First-principles data

Measurements on SnSe (orthorhombic (GeS-type, Pnma)) find an electron affinity of 4.03 eV ((100) face, photoemission plus optical absorption). When the (001) NaCl-type SnSe surface (thickness t = 6.0 Å) is calculated with DFT (r2SCAN), the electron affinity χ is 3.2 eV.
We ran PBE+D3(BJ) on a 2D slab of ZrSSe in P3m1 (5-layer-thick film) (remark: doubtful) and found that its electron affinity χ is 5.3 eV.
Experimentally, CuInSe2 (chalcopyrite, I-42d) has an electron affinity of 4.58 eV (300 K). When the (100) CuInSe2 surface in Pmn2_1 (thickness t = 6.2 Å) is calculated with hybrid DFT (HSE06), the electron affinity χ is 4.2 eV.
When a Zn atom occupying a Hg lattice site (site 2 of 2) in a sheet of Hg6Si2O7 (Zn doping level: 8.33%) is calculated with PBE+D3(BJ), the electron affinity χ is 3.7 eV.
We ran DFT (r2SCAN) on the (100) AgCuIn2S4 surface in I-4 (thickness t = 11.2 Å) and found that its electron affinity χ is 4.0 eV.
When a (110) film of CsCl (about 14 Å thick, with F for the outermost Cl) is calculated with PBE0+D3(BJ)-ATM, the electron affinity χ is 0.3 eV.
When a 2D slab of CdPb3O4 in P4mm (2-layer-thick film) is calculated with r²SCAN+rVV10 (remark: doubtful), the electron affinity χ is 2.4 eV.
We ran rVV10 on the (11-20) surface of In2CS in P3m1 (7.6 Å film) and found that its electron affinity χ is 4.7 eV.
We ran DFT-PBE on the (100) matlockite PbFCl surface in P4/nmm (thickness t = 8.0 Å) and found that its electron affinity χ is 3.1 eV.
We ran HSE06@PBE on the (11-20) PbSnSSe surface in R3m (thickness t = 6.4 Å) and found that its electron affinity χ is 3.8 eV.
When AlN (P63mc) is measured, the electron affinity is 1.9 eV. When the (10-10) surface of wurtzite AlN in P63mc (13.6 Å film) is calculated with DFT-PBE, the electron affinity χ is 3.0 eV.
When the (11-20) surface of In2AlSbAs2 in P3m1 (4.4 Å film) is calculated with PBE+D3(BJ), the electron affinity χ is 3.7 eV.
We ran DFT-PBEsol on the (11-20) YAlO3 surface in R-3c (thickness t = 7.9 Å) and found that its electron affinity χ is 2.5 eV.
We ran PBE+D3(BJ) on a 2D slab of HfSSe in P3m1 (5-layer-thick film) and found that its electron affinity χ is 5.1 eV.
When a 2D slab of CdI2-type MgBr2 in P-3m1 (layer number N = 1) is calculated with PBE+D3(BJ), the electron affinity χ is 2.5 eV.
When the (11-20) InGaZnO4 surface in R3m (thickness t = 6.7 Å) is calculated with DFT-PBE, the electron affinity χ is 4.8 eV.
Measurements on NaBr (Fm-3m) find an electron affinity of 0.4 eV (experimental parameter quoted from the review by Poole et al.). When the (110) rock-salt NaBr surface (thickness t = 4.3 Å) is calculated with DFT-PBE, the electron affinity χ is 2.3 eV.
As measured, the (110) surface of GaAs (F-43m) has an electron affinity of 4.05 eV (single crystal, (110) face, cleaved surface). When the (110) zinc-blende GaAs surface in F-43m (thickness t = 8.1 Å) is calculated with DFT (r2SCAN), the electron affinity χ is 3.9 eV.
Experimentally, SnS2 (2H polytype, hexagonal layered, P-3m1) has an electron affinity of 4.16 eV (single crystal, (001) face, 300 K, IPES and XPS secondary electron cut-off). When the (001) SnS2 surface in Fd-3m (thickness t = 5.2 Å) is calculated with DFT (r2SCAN), the electron affinity χ is 4.5 eV.
We ran DFT-PBE on the (11-20) SnGe2Se3 surface in P3m1 (thickness t = 4.0 Å) and found that its electron affinity χ is 3.8 eV.
Measurements on the (110) surface of ZnS (F-43m) find an electron affinity of 3.8 eV ((110) face, photoemission ionisation energy minus band gap). When the (110) surface of zinc-blende ZnS in F-43m (7.6 Å film) is calculated with DFT-PBEsol, the electron affinity χ is 3.6 eV.
We ran DFT-PBE on the (11-20) CuAlNCl surface in P3m1 (thickness t = 4.9 Å) and found that its electron affinity χ is 4.0 eV.
When a sheet of AlOCl in Pmmn (2 layers) is calculated with DFT (LDA), the electron affinity χ is 2.4 eV.
When the (10-11) surface of InGaO3 in R-3 (8.6 Å film) is calculated with DFT-PBE, the electron affinity χ is 5.1 eV.
As measured, CuGaSe2 (I-42d) has an electron affinity of 4 eV. When the (110) chalcopyrite CuGaSe2 surface (thickness t = 4.0 Å) is calculated with DFT (LDA), the electron affinity χ is 4.0 eV.
We ran HSE06@PBE on neutral Se on the Cd site (site 2 of 2) in a sheet of Cd2AsPSe6 (30-atom supercell) (remark: doubtful) and found that its electron affinity χ is 4.5 eV.
We ran DFT-PBEsol on the (10-10) 2H delafossite CuGaO2 surface (thickness t = 12.7 Å) and found that its electron affinity χ is 4.1 eV.
We ran r²SCAN+D3(BJ) on a 2D slab of Sb2S3 in R-3m (layer number N = 1) and found that its electron affinity χ is 5.0 eV.
We ran DFT-PBEsol on the (001) rock-salt CsBr surface (thickness t = 7.2 Å) and found that its electron affinity χ is 1.3 eV.
When a 2D slab of Ga3Te2Se in C2/m (layer number N = 1) is calculated with PBE+D3(BJ), the electron affinity χ is 3.7 eV.
We ran DFT (r2SCAN) on a (100) film of ZrO2 (about 7 Å thick, with S for the outermost O) and found that its electron affinity χ is 5.2 eV.
When the (100) ThOSe surface in P4/nmm (thickness t = 6.0 Å) is calculated with hybrid DFT (HSE06), the electron affinity χ is 2.3 eV.